crystal	symmetry	system	method	remark	result	measured
Ba1 F1 S1	C2/m	-	r2SCAN	-	mean linear thermal expansion at 300 K 17.8 ppm/K; fully quasi harmonic thermal expansion at 300 K 19.7 ppm/K; mean Gruneisen parameter at 300 K 1.46; thermal pressure at 300 K 2.4 MPa/K; zero point swelling 0.65 % of volume; volume at 300 K 23.22 Å³/atom	volume 22.68 Å³/atom (293 K, diffraction)
Li1 O4 P1 Rb2	Cmc2$_{1}$	p-type carriers	HSE06+SOC	The holes are so heavy that they may hop rather than move in bands, which the calculation assumes	Seebeck coefficient at 900 K (doping 1e+18 per cm³) 843 μV/K; Seebeck coefficient at 900 K (doping 1e+19 per cm³) 645 μV/K; Seebeck coefficient at 900 K (doping 1e+20 per cm³) 446 μV/K; Seebeck coefficient at 900 K (doping 1e+21 per cm³) 248 μV/K	-
C$_{18}$H$_{20}$CoN$_{4}$O$_{6}$	P$\bar{1}$	-	r2SCAN+rVV10	without LO-TO splitting	highest zone-center phonon frequency 3532 cm⁻¹	-
Sr3YCoO6	R-3c	at 300 K	r2SCAN+U	-	cubic forces at classical thermal displacements percent of harmonic 14; four phonon percent of heat carrying phonons scattering 4; tunnelling percent of conductivity 7	-
Ag2 Ge1 S2 Se2 Sr1	C2	p-type carriers	HSE06+SOC	-	highest power factor over relaxation time (300 K) 2.9 ×10¹⁰ W/(m K² s); highest power factor over relaxation time (600 K) 7.9 ×10¹⁰ W/(m K² s); highest power factor over relaxation time (900 K) 14 ×10¹⁰ W/(m K² s)	-
lithium tantalate	Pnma	1s core orbital of lithium, reference: lithium, in space group 229	r2SCAN	-	binding energy from the valence band top 52.39 eV; binding energy shift -2.31 eV; initial state part of the shift -4.50 eV; screening part of the shift 2.19 eV	-
Ba3 Ga2 N4	Pnna	-	r2SCAN	-	rms displacement along one axis at 0 K (Ba) 0.040 Å; rms displacement along one axis at 0 K (Ga) 0.039 Å; rms displacement along one axis at 0 K (N) 0.063 Å	-
La1 Mg3 Sb3	R$\bar{3}$	p-type carriers	r2SCAN+SOC	The undoped crystal's own electrons and holes change the coefficient by 10 μV/K or more up to 10¹⁸ per cm³ at 900 K, and the second set's often at heavier doping and lower temperature too. Those values hang on the gap, and on giving electrons and holes the same relaxation time. r2SCAN usually makes a gap too narrow. HSE06 gives these bands a gap of 0.97 eV	Seebeck coefficient at 600 K (doping 1e+18 per cm³) 498 μV/K; Seebeck coefficient at 600 K (doping 1e+19 per cm³) 306 μV/K; Seebeck coefficient at 600 K (doping 1e+20 per cm³) 150 μV/K; Seebeck coefficient at 600 K (doping 1e+21 per cm³) 52 μV/K	-